Simulation summary

| crystal | space group | system | functional | remark | result | experiment |
|---|---|---|---|---|---|---|
| Rb2K2CdP2 | R-3m | element: K | r2SCAN+rVV10, harmonic | - | RMS displacement of K along one axis at 298 K (r2SCAN+rVV10) 0.188 Å | - |
| monoclinic Ge3Sc2Y3 | Cm | - | r²SCAN | - | D_calc 5.15 g/cc; energy relative to competing phases 22 meV/atom; cohesive energy 4.91 eV per atom; Fermi-level density of states 0.51 per eV per atom | - |
| orthorhombic Al2Ba3N4 | Pnna | - | r2SCAN, of the electrons alone, at long wavelengths | - | refractive index 2.441; double refraction 0.059 | - |
| hexagonal NbSSe | P6_3mc | - | r2SCAN+rVV10 | - | E_f -1.12 eV per atom | - |
| monoclinic tin tungstate | C2/c | - | r2SCAN+rVV10 with independent particles and HSE06's gap, where absorption reaches 1 per μm | by direct transitions alone, 0.12 eV above the indirect gap | photon energy at which the absorption coefficient reaches 1 μm⁻¹ 3.24 eV | - |
| ZnInGeN3 | P21 | - | r²SCAN | - | E_f -0.21 eV per atom | - |
| trigonal As2Cd2Sr | P-3m1 | - | r2SCAN+rVV10 | - | computed minimum direct band gap 0.69 eV | - |
| monoclinic sodium amide | C2/m | - | r2SCAN+rVV10 | - | atomic volume 9.0 Å³/atom | NaNH2 (Fddd): volume 11.79 Å³/atom (diffraction) |